First-principles data

* zinc-blende AlAs (space group F-43m), (001) biaxial strain, ε = +0.75%: HSE06@PBE calculated band gap 2.01 eV; vs measured: unstrained AlAs (F-43m): band gap = 2.16 eV (approximate)
* Sb (space group Pm-3m): LDA+SOC volume 28.4 Å³/atom; vs measured: volume = 31.55 Å³/atom (diffraction)
* RbOH (space group Cmcm), -2% biaxial strain in the (001) plane: PET-OMat-S+D3(BJ) (machine-learned potential) lowest optical phonon at the zone centre (negative if imaginary) -329.2 cm⁻¹
* C5Si4Sn (space group P3m1), (0001) biaxial strain, ε = -1.2%: PBE energy relative to the unstrained cell 5.414 meV/atom, mean in-plane stress, positive in tension -6.143 GPa
* O6Si2Ti (space group C2): PBEsol density 2.503 g/cm³, mean distance to the nearest neighbour 1.647 Å, lattice constant a 9.406 Å, lattice constant b 4.963 Å, lattice constant c 5.687 Å, β of the conventional cell 91.41 °
* CdSSeZn (space group P3m1): PBEsol (remark: without LO-TO splitting) highest zone-center phonon frequency 279 cm-1
* Cl6Na2Pt (space group Fm-3m): PBEsol volume 23.7 Å³/atom
* Pb5S4Se (space group I-4m2): RPBE mean electron effective mass 0.79 m_e
* BaO6SrTi2 (space group Fm-3m): GLLB-SC calculated band gap 3.84 eV; vs measured: Ba0.5Sr0.5TiO3 (alloy, Pm-3m): optical gap = 3.05 eV (film, spin-coated at 5500 rpm on Si(100), annealed 850 C, reflectance Tauc plot)
* HfTa2N3 (space group P-3m1), on the lattice of HfZr2N3: PBEsol density of states within about 0.2 eV of the Fermi level 0.396 states/eV per atom
* In2MgO4 (space group I4/mmm): PBE density 6.285 g/cm³, mean distance to the nearest neighbour 1.977 Å, lattice constant a 3.847 Å, lattice constant c 11.35 Å, mean distance from the In site to its 9 nearest neighbours 2.556 Å
* rock-salt OSr (space group Fm-3m), under uniaxial strain of -1% in the [001] direction: SCAN calculated band gap 3.74 eV; vs measured: unstrained OSr (Fm-3m): band gap = 5.77 eV
* FePtNi6 (space group P4/mmm): rSCAN net magnetic moment 0.94 μB/atom
* NbVW2 (space group C2/m): PBE (remark: doubtful) density of states within about 0.4 eV of the Fermi level 0.790 states/eV per atom
* ZrGeSi2O8 (space group C2/m), at 4 GPa: rigid-ion Morse (force field) volume 9.5 Å³/atom
* I3InPb (space group Cmcm): HSE06 calculated smallest direct gap 2.315 eV
* InN2Sc (space group R-3m): PW91 volume 12.4 Å³/atom
* Be3BiN (space group Pmmm): revPBE+D3(BJ) density of states within about 0.2 eV of the Fermi level 0.282 states/eV per atom
* scheelite SrWO4 (space group I41/a), at 8 GPa: r2SCAN volume 13.4 Å³/atom
* MoPt4Ti (space group F-43m): PBEsol volume 16.0 Å³/atom
* Ag5Cu2In3 (space group Pm), (001) plane strained biaxially by +3%, remaining dimensions unchanged: r2SCAN calculated band gap 0.00 eV
* pyrochlore Lu2O7Ti2 (space group Fd-3m): HSE06 calculated smallest direct gap 4.287 eV
* TaW4Nb3 (space group Cmmm): r2SCAN volume 16.8 Å³/atom
* Cu7LiO4 (space group C2/m): PBEsol density 5.735 g/cm³, mean distance to the nearest neighbour 1.821 Å, lattice constant a 5.959 Å, lattice constant b 5.968 Å, lattice constant c 8.401 Å, β of the conventional cell 91.31 °